First-principles data

| Compound | Symmetry | Case | experiment | Functional | Remark | Result |
|---|---|---|---|---|---|---|
| Sc5SbTe4 | I4/m | Br substituting for Te, 1 in 12 | - | BEEF-vdW | - | DOS within ~0.4 eV of E<sub>F</sub> 0.801 states/eV per atom |
| LaPdZnGe<sub>2</sub> | I-4m2, no. 119 | - | - | DFT-r2SCAN | - | a 4.266 angstrom; unit-cell edge length c 10.63 angstrom; mass per unit volume 7.829 g/cc; mean nearest-neighbor separation 2.683 angstrom; minimum nearest-neighbour distance 2.522 angstrom |
| Zr<sub>4</sub>SnC<sub>2</sub>Se | P-6m2, no. 187 | neutral Zr vacancy (V<sub>Zr</sub>) (site 2 of 2), 32-atom cell, from the pure elements | - | SevenNet-0 (machine-learned potential) | - | formation enthalpy 3.61 eV |
| Na3GaI4 | I4/mmm | Si substituting for Ga, 1 in 4 | - | DFT-HSE06 | doubtful | substitution energy E<sub>sub</sub> 3.17 eV |
| Sc<sub>3</sub>IrO | Cmcm, no. 63 | neutral O vacancy (V<sub>O</sub>), 30-atom cell | - | DFT-PBEsol | - | DOS within ~0.4 eV of E<sub>F</sub> 0.810 states/eV per atom |
| ordered YSc<sub>0.5</sub>In<sub>0.5</sub>N<sub>2</sub> | Cmmm, no. 65 | neutral N vacancy (V<sub>N</sub>) (next to 1 In, 1 Sc and 4 Y), 32-atom cell | - | SCAN+rVV10 | - | calculated widest gap in the density of states around E<sub>F</sub> 0.829 eV; calculated E<sub>LUMO</sub> − E<sub>HOMO</sub> 0.000 eV |
| CaScZn<sub>4</sub> | F-43m, no. 216 | Lu-for-Sc substitution (Lu<sub>Sc</sub>), 1 in 4 | - | r²SCAN+D3(BJ)+SOC | - | DOS within ~0.4 eV of E<sub>F</sub> 0.454 states/eV per atom |
| selenium | Pm-3m, no. 221 | substitutional P (P<sub>Se</sub>), 1 in 32 | - | DFT-PBEsol | - | DOS within ~0.4 eV of E<sub>F</sub> 0.522 states/eV per atom |
| SrNi<sub>4</sub>O<sub>8</sub> | R-3m, no. 166 | - | - | PBEsol+DMFT | - | largest long-lived d-shell local moment in the paramagnetic state 1.751 Bohr magnetons; maximum equal-time d-shell moment 1.824 Bohr magnetons |
| rock-salt cobalt(II) oxide | - | - | C11 = 255.6 GPa, C12 = 146.99 GPa (single crystal, 298 K), C44 = 84 GPa (NaCl structure, single crystal), ordered moment = 3.8 μB (NaCl type, for Co, extrapolated to 0 K) | DFT-r2SCAN | - | DOS within ~0.4 eV of E<sub>F</sub> 1.321 states/eV per atom; spin polarisation in the vicinity of the Fermi level -94.02 %; elastic modulus C<sub>11</sub> 406.8 GPa; elastic modulus C<sub>12</sub> 115.0 GPa; elastic modulus C<sub>44</sub> -7.83 GPa; largest atomic spin magnetic moment 2.690 Bohr magnetons |
| Ti<sub>8</sub>C<sub>2</sub>N<sub>3</sub> | C2/m, no. 12 | - | - | DFT-r2SCAN | - | a 10.48 angstrom; unit-cell parameter b 6.044 angstrom; unit-cell edge length c 5.174 angstrom; mass per unit volume 4.841 g/cc; mean nearest-neighbor separation 2.083 angstrom; β angle of the conventional unit cell 110.0 deg |
| NbMoAg2Al4 | Pmm2 | neutral Mo-on-Al antisite (site 4 of 4), 32-atom cell, from the pure elements | - | mBEEF | doubtful: it includes the strain energy of another functional's geometry | formation enthalpy 0.39 eV |